First-principles data

K2NiF4-type barium orthostannate, (100)-oriented surface, 6.2 Å film by HSE12 → calculated band-gap energy 3.47 eV
monoclinic barium pyrovanadate (space group #12), (110)-oriented surface, 12.3 Å film by GGA-PBEsol → calculated band-gap energy 3.35 eV; vs expt.: bulk Ba2V2O7 (P-1): band gap 3.09 eV (powder, UV-visible absorption edge)
monoclinic Ba2CP2Br2 (space group #12) by r²SCAN → calculated band-gap energy 1.96 eV
tetragonal NbHf2Te2 (space group #139), nanosheet, 3 layers by LDA → calculated band-gap energy 0.00 eV
Li2TlMnBr6 (space group P-1), (100) surface, 10.4 Å film by GGA-PBEsol (remark: doubtful: the cells may differ in a second way, such as a distortion that only some of them made, so their differences needn't come from the stated change) → calculated band-gap energy 0.28 eV
tetragonal PtTiS4 (space group #109) by HSE06 → calculated band-gap energy 0.00 eV
orthorhombic Co6NbTi5 (space group #71) by HSE06 → calculated band-gap energy 0.00 eV
orthorhombic Pd3Co4 (space group #71) by LDA → calculated band-gap energy 0.00 eV
tetragonal InNiSc2 (space group #123), (110)-oriented surface, 9.0 Å film by r²SCAN → calculated band-gap energy 0.00 eV
monoclinic AuRh2Mg8 (space group #12), (001)-oriented surface, 12.4 Å film by LDA → calculated band-gap energy 0.00 eV
monoclinic HgPH3 (space group #11), nanosheet, 2 layers by vdW-DF-cx → calculated band-gap energy 2.30 eV
trigonal NiPd2Sc3 (space group #164), (10-10)-oriented surface, 7.9 Å film by r²SCAN → calculated band-gap energy 0.00 eV
tetragonal ZnPt2ScSr (space group #119) by HSE12s → calculated band-gap energy 0.00 eV
anticotunnite magnesium silicide, (001)-oriented surface, 12.0 Å film by HISS → calculated band-gap energy 0.00 eV; vs expt.: bulk Mg2Si (cubic, Fm-3m): band gap 0.77 eV
orthorhombic Mo4WNb2 (space group #42), (100)-oriented surface, 7.9 Å film by HISS → calculated band-gap energy 0.00 eV
PdZr6Se2, film with its surfaces parallel to the (10-10) planes, about 13 Å thick (on the ordered crystal's own axes), with Sn for the outermost Zr by HISS → calculated band-gap energy 0.00 eV
tetragonal PtCaBa (space group #129), (100)-oriented surface, 9.4 Å film by r²SCAN → calculated band-gap energy 0.00 eV
Zn4Pt2Ba, film with its surfaces parallel to the (100) planes, about 8 Å thick (on the ordered crystal's own axes), with Mg for the outermost Zn by HSEsol → calculated band-gap energy 0.00 eV
orthorhombic Zn4N2HF (space group #22) by HSE06 → calculated band-gap energy 2.74 eV
tetragonal RhWTi2 (space group #123), (110)-oriented surface, 8.7 Å film by HSE06 → calculated band-gap energy 0.00 eV
orthorhombic PtY3 (space group #62), (001)-oriented surface, 9.7 Å film by HISS → calculated band-gap energy 0.00 eV
monoclinic Zn2LuYP2O2 (space group #10) by GGA-PBEsol → calculated band-gap energy 0.98 eV
CaBaAsF, film with its surfaces parallel to the (101) planes, about 8 Å thick (on the ordered crystal's own axes) by sX-LDA → calculated band-gap energy 1.55 eV
tetragonal MgCaBa6 (space group #139), (100)-oriented surface, 15.9 Å film by HSE12s → calculated band-gap energy 0.00 eV